DFT results

beta-tridymite silicon dioxide; MACE-MPA-0+D3(BJ) (machine-learned potential); V/N: 17.2 Å³/atom; vs experiment: volume 15.23 Å³/atom (diffraction)
bcc Fe [Im-3m]; MEAM (force field); V/N: 11.7 Å³/atom; vs experiment: volume 11.78 Å³/atom (298 K, diffraction)
monoclinic Zn2InGaAl2O8 [C2/m]; MACE-MPA-0+D3(BJ) (machine-learned potential); V/N: 10.7 Å³/atom
FeNiGe2 [Pmn21]; PET-OMat-S (machine-learned potential); V/N: 13.4 Å³/atom
tetragonal InGaAl2N4 [I-4]; DFT (LDA); V/N: 11.5 Å³/atom
monoclinic TiSiN2O [Cm]; DFT (PBE); V/N: 13.3 Å³/atom
rhombohedral RbLaO2 [R-3m]; AM05; V/N: 19.6 Å³/atom; vs experiment: volume 19.82 Å³/atom (diffraction)
As [Cmce]; rev-vdW-DF2; V/N: 23.0 Å³/atom; vs experiment: volume 22.43 Å³/atom (diffraction)
monoclinic TiW3Ge8 [Pm]; PET-MAD-S 1.6 (machine-learned potential); V/N: 15.8 Å³/atom
tetragonal Fe3RuZn2Ge2 [I4mm]; PET-OMat-S (machine-learned potential); V/N: 12.7 Å³/atom
tetragonal ScZr2C3 [I4/mmm]; DFT (LDA); V/N: 12.3 Å³/atom
rhombohedral ordered InP0.5As0.5 [R-3m]; PET-OMat-S (machine-learned potential); V/N: 22.5 Å³/atom
monoclinic Ga2GeSiO7 [Cm]; DFT (r2SCAN); V/N: 11.0 Å³/atom
MgCdIn3AlO8 [R3m]; MACE-MPA-0 (machine-learned potential); V/N: 12.9 Å³/atom
HfZr7N8 [C2/m]; DFT (r2SCAN); V/N: 12.0 Å³/atom
GaAl2Sb3 [Imm2]; DFT (r2SCAN); V/N: 29.3 Å³/atom